r2SCAN meta-GGA predicts that La3 S4 [Cmmm] has a V/N of 29.3 Å3/atom. When La3 S4 (I-43d) is measured, the volume is 23.52 Å³/atom (diffraction).

r2SCAN meta-GGA predicts that La3 Mg1 [I4/mmm] has a V/N of 33.4 Å3/atom.